Computed values

Sc5Si2Te2 (space group Cmce) by PBEsol -> mean linear thermal expansion at 300 K in the full quasi-harmonic approximation by PBEsol 12.5 10⁻⁶/K, share of the positive part of the expansion at 300 K that modes with a negative Grüneisen parameter cancel, by PBEsol 0.00 %
Mn2Fe3Al4 (space group P-3m1) by PBEsol -> mean linear thermal expansion at 300 K in the full quasi-harmonic approximation by PBEsol 21.7 10⁻⁶/K, share of the positive part of the expansion at 300 K that modes with a negative Grüneisen parameter cancel, by PBEsol 0.00 %
Cr2TeO6 (space group P42/mnm) by PBEsol -> mean linear thermal expansion at 300 K in the full quasi-harmonic approximation by PBEsol 5.2 10⁻⁶/K, share of the positive part of the expansion at 300 K that modes with a negative Grüneisen parameter cancel, by PBEsol 0.00 % [experimental value: linear thermal expansion coefficient 4.79 10⁻⁶/K (powder, 295 to 973 K, high-temperature X-ray diffraction in vacuum)]
LaNi2P2 (space group I4/mmm) by PBEsol -> mean linear thermal expansion at 300 K in the full quasi-harmonic approximation by PBEsol 17.3 10⁻⁶/K, share of the positive part of the expansion at 300 K that modes with a negative Grüneisen parameter cancel, by PBEsol 0.00 %
Cu2SiS3 (space group P21/c) by PBEsol -> mean linear thermal expansion at 300 K in the full quasi-harmonic approximation by PBEsol 10.3 10⁻⁶/K, share of the positive part of the expansion at 300 K that modes with a negative Grüneisen parameter cancel, by PBEsol 6 %, lowest thermal expansion in any direction at 300 K by PBEsol 2.8 10⁻⁶/K, highest thermal expansion in any direction at 300 K by PBEsol 17.6 10⁻⁶/K